the RPA on formation and cohesion (on PBEsol's orbitals) gives cubic SnCa2 in Fm-3m an E_coh (RPA) of 2.72 eV/atom. DFT (PBE) predicts that HfCdO3 in R-3 has an average volume per atom of 13.6 Å³/atom. DFT (r2SCAN) predicts that Mn5Co8Ge3 in I4/mmm has a highest magnetic moment on any atom of 3.18 μ_B, a μ_0M_s of 1.46 T, an absolute DOS spin polarization at E_F of 96 % and a magnetic energy difference ΔE = E_other − E_FM (lowest-energy other order) of 67 meV per magnetic atom. r²SCAN+rVV10 predicts that Cs3SeS2 in P-62m has an average volume per atom of 40.1 Å³/atom. DFT (r2SCAN) gives FeSc2Si2 in P4/mbm a mass per unit volume of 4.08 g/cc, a cohesive energy E_c of 5.06 eV/atom and a density of states at the Fermi level of 0.421 per eV per atom. hybrid DFT (HSE06) predicts that half-Heusler IrZrAs has a computed band-gap energy of 1.06 eV. hybrid DFT (HSE06) predicts that CuLuTeSe in P3m1 has a computed smallest direct band-gap energy E_g,dir of 2.62 eV. r²SCAN+U predicts that ε-VO5P in Cc has an average volume per atom of 11.7 Å³/atom. As measured, VO5P (Pnma) has a volume of 11.87 Å³/atom (diffraction). r²SCAN+U predicts that MoLi2O3 in C2/m has a computed smallest direct band-gap energy E_g,dir of 1.42 eV. DFT (PBE) gives Ga2Eu in Fd-3m a formation enthalpy of -0.52 eV/atom. DFT (PBE) predicts that Nb5C3Te4 in P-3m1 has an average volume per atom of 19.2 Å³/atom. DFT (PBE) predicts that Cs3MnS4 in I-43m has a mass per unit volume of 3.27 g/cc, a formation energy with respect to competing phases of 43 meV atom⁻¹ and a cohesive energy E_c of 3.20 eV/atom. r²SCAN+rVV10 predicts that BaPtH6 in R-3m has a formation enthalpy of -0.55 eV/atom. r²SCAN+rVV10 predicts that MnTe in F-43m has a mass per unit volume of 4.91 g/cc, a formation energy with respect to competing phases of 29 meV atom⁻¹ and a cohesive energy E_c of 3.52 eV/atom. As measured, MnTe (P63/mmc) has a cohesive energy of 585 kJ/mol (heats of formation). As measured, MnTe (hexagonal, P63/mmc) has a density of 6 g/cm³ (298 K). DFT (PBE) predicts that YTaWB6 in P6mm has a formation enthalpy of -0.53 eV/atom. r²SCAN+U gives NiMn(AsO4)F in C2/c a magnetic moment per atom of 0.00 Bohr magnetons per atom. r²SCAN+U+V predicts that PdMnKF5 in Amm2 (element: Pd) has an average Hubbard interaction ⟨U⟩ by the linear-response (LR) method at the r2SCAN level of 4.95 eV and a mean extended Hubbard parameter V for metal–ligand pairs (r2SCAN, linear response) of 1.34 eV. DFT (r2SCAN) gives La2CuInO6 in P21/c a magnetic moment per atom of 0.00 Bohr magnetons per atom. r²SCAN linear response, mean field gives ReSrO3 in Pm-3m a linear-response MFA antiferromagnetic transition temperature T_N of 1511 K. DFT (r2SCAN) gives MgGd3N in Pm-3m an average volume per atom of 23.9 Å³/atom. G₀W₀@r²SCAN predicts that YP5 in P21/m has a min. E_g^dir (G0W0, r2SCAN start) of 1.38 eV and an E_g,dir − E_g (G0W0 on r2SCAN) of 0.61 eV. r²SCAN+rVV10 predicts that ZnBeGe2N4 in I-4 has a magnetic moment per atom of 0.00 Bohr magnetons per atom. DFT (r2SCAN) gives B3AsO6 in Pnn2 a magnetic moment per atom of 0.00 Bohr magnetons per atom. DFT (r2SCAN) predicts that AgAsO3 in C2/m has a formation enthalpy of -0.96 eV/atom.